Benchmark for Na6Sn2Se7 (C2/c)

Volume. Calculations give 27.41 Å³/atom with r2SCAN+rVV10. In the lab it is 28.09 Å³/atom (diffraction).